Simulation summary

Compound & Space group & System & measured & Theory & Remark & Result \\
\hline
GdCu$_{2}$ & Imma, orthorhombic & biaxially strained by +3% in the (001) plane & - & HSEsol & - & total magnetic moment per atom 2.46 μB/atom \\
NbCrMo$_{2}$C$_{2}$N$_{2}$ & P$\bar{3}$m1, trigonal & uniaxial strain ∥ [11$\bar{2}$0]: +3% & - & r²SCAN & - & volume per atom 10.2 Å³/atom \\
NaLiCa$_{2}$I$_{6}$ & R3, rhombohedral & - & - & PET-OMat-S (machine-learned potential) & - & formation energy per atom -1.57 eV atom⁻¹ \\
Hf$_{2}$TaTiCr$_{8}$ & P$\bar{4}$m2, tetragonal & - & - & MS-B86bl & - & formation energy per atom 0.01 eV atom⁻¹ \\
TaCo$_{4}$Al$_{3}$ & I4/mmm, tetragonal & - & - & GGA-PBEsol & - & total magnetic moment per atom 0.26 μB/atom \\
MgO & - & - & Poisson's ratio = 0.18 (298 K), longitudinal speed of sound = 9.71 km/s (Voigt-Reuss-Hill average of measured elastic constants), transverse speed of sound = 5.997 km/s (periclase, polycrystal, 298 K, ultrasonic interferometry), Debye temperature = 950 K (from elastic constants, approximate value) & r²SCAN & - & Poisson's ratio ν$_{H}$ in the Hill approximation 0.186; polycrystalline longitudinal elastic wave velocity v$_{l}$ 9.851 km s⁻¹; transverse wave speed c$_{T}$ in a polycrystalline solid 6.116 km s⁻¹; Debye temperature from elastic constants 957.0 K \\
Hf$_{2}$Nb$_{3}$Te$_{4}$ & Cm, monoclinic & - & - & r²SCAN & - & volume per atom 23.1 Å³/atom \\
RbAuF$_{6}$ & R$\bar{3}$, rhombohedral & - & - & SevenNet-0 (machine-learned potential) & - & B$_{0}$ 12 GPa \\
Sn$_{4}$GeS$_{4}$Se$_{6}$ & P3m1, trigonal & uniaxial strain ∥ [0001]: +3.6% & - & HSE06+D3 & - & calculated band gap E$_{g}$ 0.56 eV \\
Sr2AsBr & R-3m & - & - & HISS & - & calculated band gap E$_{g}$ 2.32 eV \\
Au$_{4}$AgGa & Cmmm, orthorhombic & - & - & HSE12 & doubtful: it relaxed to a cell whose proportions differ from the given one's by over 8% & calculated band gap E$_{g}$ 0.00 eV \\
Cs2ThI6 & Fm-3m & - & - & GGA-PBEsol & - & density 4.981 g/cm³; average distance from each atom to its closest neighbor 3.297 Å; a-axis length 11.89 Å; mean bond length between the Th site and its 6 nearest neighbours 3.038 Å \\
SrCu$_{2}$O$_{3}$ & Pmmn, orthorhombic & +1.6% biaxial strain in (010), no Poisson relaxation & - & r²SCAN & - & DOS near E$_{F}$ (about ±0.4 eV) 0.298 states/eV per atom \\
Pb3Zn2Se2Te3 & Imm2 & - & - & r²SCAN & - & volume per atom 35.4 Å³/atom \\
CsRbNa2SeS & Amm2 & - & - & PET-MAD-S 1.6 (machine-learned potential) & - & VRH shear modulus G 11.22 GPa; VRH Young's modulus 28.68 GPa; maximum zone-centre phonon frequency ω$_{max}$ of the modelled cell 223.0 cm-1; ΔE vs. Imm2 order -0.910 meV atom⁻¹; Poisson's ratio ν$_{H}$ in the Hill approximation 0.278; polycrystalline longitudinal elastic wave velocity v$_{l}$ 3.274 km s⁻¹ \\
TiTaNiGa5 & P4/mmm & on the lattice of TiTaNiAl5 & - & HSE & - & total magnetic moment per atom 0.35 μB/atom \\
TiPt4S3Se7 & P3m1 & - & - & r2SCAN+D3(BJ) & - & formation energy per atom -0.62 eV atom⁻¹ \\
PbCd$_{2}$SnSe$_{4}$ & Pmmm, orthorhombic & - & - & DFT-LDA & - & DOS near E$_{F}$ (about ±0.4 eV) 0.180 states/eV per atom \\
BeCdHgTe$_{3}$ & Cm, monoclinic & - & - & HSE & - & a-axis length 14.61 Å; b 4.375 Å; length of lattice vector c 6.322 Å; density 6.419 g/cm³; average distance from each atom to its closest neighbor 2.577 Å; β (conventional cell) 115.6 degrees \\
FeCoNi$_{2}$ & I4/mmm, tetragonal & biaxially strained by +1.2% in the (001) plane & - & r²SCAN & - & total magnetic moment per atom 1.49 μB/atom \\
La$_{12}$Sn$_{3}$Al & P4/mmm, tetragonal & - & - & GGA-PBEsol & - & lowest optical-branch frequency at the BZ center (negative for an imaginary mode) 34.31 cm-1 \\
ZrNiCuIn & F$\bar{4}$3m, cubic & - & - & HSE & doubtful: it includes the strain energy of another functional's geometry & formation energy per atom -0.42 eV atom⁻¹ \\
V2CrIr9 & P4/mmm & - & - & HSE & - & calculated band gap E$_{g}$ 0.00 eV \\
Ti$_{3}$NbRu$_{2}$ & P4/mmm, tetragonal & - & - & r²SCAN & - & DOS near E$_{F}$ (about ±0.2 eV) 0.635 states/eV per atom; VRH shear modulus G 84.87 GPa; VRH Young's modulus 221.2 GPa; C$_{11}$ 364.0 GPa; C$_{12}$ 117.6 GPa; C$_{13}$ 119.2 GPa \\